Crystal, Symmetry, Case, Theory, Remark, Result, lab value
SnS2, Fd-3m, -1% uniaxial strain along [110], PBEsol, doubtful, static dielectric constant ε0 13.7, "unstrained SnS2 (P-3m1): static permittivity = 17.8 (in the basal plane, infrared reflectivity)"
tetragonal strontium magnesium tungstate, -, under biaxial strain of -3.6% in the (001) plane, SevenNet-0 (machine-learned potential), -, average volume per atom 12.4 Å3/atom, -
Mo2SeS3, -, "2D sheet, εxx = +1.6%, other strain components zero, x ∥ shortest lattice vector", PW91, -, calculated Eg (direct) 1.651 eV, -
Hf2SrBaO6, #25, -, PBEsol, -, calculated Eg (direct) 3.813 eV, -
L10 PdMn, -, -, PBEsol, not the ground state; doubtful, D(E) averaged from about 0.2 eV below to about 0.2 eV above EF 0.444 states/eV per atom, -
wurtzite indium phosphide, #186, -, GFN1-xTB (tight binding), -, minimum optical phonon frequency ω_min at the Γ point (imaginary modes negative) 46.25 cm^-1, -
VNbO4, Cmmm, +1.2% uniaxial strain along [100], PBEsol, -, longest Nb bond length in the first coordination shell 2.011 Å; average transverse strain -0.235 %, -
Al2GaIn3N6, #156, "12% unlike-species pairs, P3m1 ordering", PET-OMat-S (machine-learned potential), -, E_form -0.45 eV per atom, -
dizirconium silicide (Zr2Si), #140, -, PBE, -, average volume per atom 19.4 Å3/atom, volume = 19.29 Å³/atom (diffraction)
Ir2Pt2SiGe3, #6, -, r2SCAN, -, E_form -0.54 eV per atom, -
Cu2Ag2SeTe, #99, keeping the Na2Cu2SeTe lattice, PBEsol, -, D(E) averaged from about 0.2 eV below to about 0.2 eV above EF 0.147 states/eV per atom, -
GeSi3O8, #71, under biaxial strain of +1.5% in the (001) plane, GW (G₀W₀@PBE), -, calculated Eg 6.13 eV, -
DyPtBi, F-43m, -, PBE, -, total magnetic moment per atom 1.63 Bohr magnetons per atom, -
ZnMnC2O6, #148, -, r2SCAN, -, maximum atom-resolved spin moment 4.576 μ_B, -
MoWSe4, #187, under biaxial strain of -1% in the (0001) plane, PET-MAD-S 1.6+D3(BJ) (machine-learned potential), -, average volume per atom 20.4 Å3/atom, -
NbTa2N3, #44, under biaxial strain of +1.2% in the (001) plane, r2SCAN, -, longest Ta bond length in the first coordination shell 2.185 Å; εzz (z normal to the (001) plane) -0.806 %, -
NiAs-type SnPt, -, uniaxially strained by -3% along [11-20], optB88-vdW, without LO-TO splitting, maximum zone-center phonon frequency (no LO-TO splitting) 169 cm^-1, -
Ti6HfN7, #12, -, PBE, -, E_form -1.73 eV per atom, -
GaInO3, #161, -, r2SCAN, -, calculated Eg (direct) 2.507 eV, "GaInO3 (β-Ga2O3 type, C2/m): band gap = 3.3 eV (approximate)"
alpha-LiFeO2-type lithium indium oxide, -, under biaxial strain of -1.2% in the (001) plane, PBEsol, -, εzz (z normal to the (001) plane) 2.146 %, -
wurtzite cadmium telluride, -, -, PBE, -, calculated Eg (direct) 0.821 eV, "CdTe (wurtzite, P63mc): band gap = 1.53 eV (nanostructure, micro-photoluminescence)"
Mo4S4SeTe3, #8, under biaxial strain of -1.6% in the (100) plane, PBE+D3(BJ), -, longest Te bond length in the first coordination shell 2.711 Å; εzz (z normal to the (100) plane) 0.697 %, -
rutile tin dioxide, #136, -, PBEsol, -, calculated Eg 1.01 eV, band gap = 3.7 eV (rutile)
Sr2HfSnO6, Fm-3m, -, WC, -, calculated Eg (direct) 4.005 eV, -
NiCoO4, -, "2D sheet, εxx = +2%, other strain components zero, x ∥ shortest lattice vector", PBE, -, E_vac − EF 7.66 eV, -
Sn2CuAg5, #6, under biaxial strain of +1.6% in the (001) plane, r2SCAN, -, longest Ag bond length in the first coordination shell 3.070 Å; εzz (z normal to the (001) plane) -2.107 %, -
SnHf3O8, Immm, -, PBEsol, -, harmonic mean of the directional hole effective masses 1.812 m_e, -
lead hafnate (PbHfO3), #55, uniaxially strained by +1% along [010], HSE06@PBE, -, calculated Eg 3.71 eV, "unstrained PbHfO3 (perovskite, Pbam): band gap = 3.4 eV (optical measurement)"
Ni3PtFe2Mn2, #38, -, PBEsol, -, D(E) averaged from about 0.2 eV below to about 0.2 eV above EF 1.020 states/eV per atom; spin polarization near the Fermi level -18.34 %; maximum atom-resolved spin moment 3.073 μ_B, -
ZrHfLaKO6, #82, -, LDA, doubtful: it includes the strain energy of another functional's geometry, E_form -3.60 eV per atom, -
B2 CoAl, Pm-3m, at 12 GPa, r2SCAN, -, D(E) averaged from about 0.2 eV below to about 0.2 eV above EF 0.310 states/eV per atom; mean Fermi speed 3.149 10⁵ m/s, -
Cd3Pb3S2Se4, #99, under biaxial strain of +0.8% in the (110) plane, r2SCAN, doubtful: the result may have an error that comes from the set-up or the analysis, longest Pb bond length in the first coordination shell 3.329 Å, -